Compound  Symmetry  System  Theory  Remark  Result  expt.
Na4ZrCO6  C2  (100) surface, 9.3 Å film  GGA-PBE  -  avg. NN distance r$_{NN}$ 1.825 Å; film thickness measured between the outermost atomic centers 7.697 Å; minimum distance between any two atoms 1.291 Å  -
CdCl2  R-3m  sheet, 2 layers  revPBE+D3(BJ)  -  ionisation energy 8.03 eV  -
TiPtSi2  Pmc21  (010) surface, 6.6 Å film  optB86b-vdW  doubtful: it includes the strain energy of another functional's geometry  surface energy per unit area 1.83 J m-2  -
tetragonal Hf$_2$ZrTiO$_8$  I$\bar{4}$2m, No. 121  Vac$_{\mathrm{Hf}}$ (q = 0), 24-atom cell  r²SCAN  -  mean outward relaxation of the nearest neighbours around the defect 0.336 Å; largest displacement of a host atom 0.814 Å  -
monoclinic BiSb$_3$Se$_4$Te$_2$  Pm, No. 6  nanosheet, 2 layers  LDA  doubtful  electron affinity 4.93 eV  -
LaMnSi2  Cmcm  Ce substituting for La, under -1% of biaxial strain in the (010) plane, 1 in 8  SevenNet-0 (machine-learned potential)  -  energy of substitution -0.09 eV  -
trigonal VS$_2$  P$\bar{3}$m1, No. 164  Sb$_{\mathrm{S}}$, 5.56% Sb  PBE+D3(BJ)  -  unit cell dimension a 3.156 Å; length of lattice vector c 5.620 Å; average nearest-neighbor distance at the 3-coordinate dopant site 2.753 Å; volumetric strain based on volume per atom 1.377 %  -
orthorhombic ZrMoS$_4$  Pmma, No. 51  S$_{\mathrm{Mo}}$ (q = 0), 24-atom cell, from the pure elements  rSCAN  doubtful: it includes the strain energy of another functional's geometry  E$_{form}$ 4.21 eV  -
trigonal MgZn$_2$S$_3$  P3m1, No. 156  (11$\bar{2}$0) surface plane, 3.9 Å film  HSE  -  calculated energy band gap 4.06 eV  -
monoclinic BiSb$_3$SeTe$_5$  Cm, No. 8  Vac$_{\mathrm{Sb}}$ (q = 0) (site 3 of 3), 30-atom cell  PBE+D3(BJ)  -  mean outward relaxation of the nearest neighbours around the defect -0.039 Å; largest displacement of a host atom 0.125 Å  -
tetragonal Cd$_2$ZnSe$_3$  I$\bar{4}$m2, No. 119  (100) surface plane, 6.4 Å film  HSE06@PBE  -  calculated energy band gap 2.29 eV  bulk Cd2ZnSe3 (alloy, P63mc): band gap 1.99 eV (295 K, photoluminescence)
rhombohedral Sc$_2$CS  R3m, No. 160  Vac$_{\mathrm{C}}$ (q = 0), 28-atom cell, from the pure elements  GGA-PBE  doubtful: it includes the strain energy of another functional's geometry  E$_{form}$ 0.82 eV  -